Computed values

formula & space group & functional & result & expt. \\
\hline
EuSnF7 & P21 & r2SCAN & average volume per atom 15.5 Å3/atom & volume = 15.08 Å³/atom (293 K, diffraction) \\
witherite (BaCO3) & - & HSE06 & calculated electronic band gap 6.27 eV & - \\
La2AgHg3 & P6/mmm & r2SCAN & E_form -0.53 eV per atom & - \\
EuNiAl4Si2 & P4/mmm & r2SCAN & calculated density 4.53 g/cm^3; formation energy ΔEcp relative to the most competing phases -24 meV atom⁻¹; cohesive energy 4.29 eV per atom; density of states at the Fermi level 0.25 per eV per atom & - \\
LaGeTe & Pnma & PBE & E_form -1.02 eV per atom & - \\
K2NaAg3(CN)6 & P-31m & HSE06 & calculated minimum direct band gap 3.68 eV & - \\
Mg2MnH7 & Fmm2 & r2SCAN & calculated density 2.53 g/cm^3; cohesive energy 2.51 eV per atom & - \\
CuBeSb & F-43m & r2SCAN & calculated density 6.74 g/cm^3; formation energy ΔEcp relative to the most competing phases 230 meV atom⁻¹; cohesive energy 3.26 eV per atom; density of states at the Fermi level 0.32 per eV per atom & - \\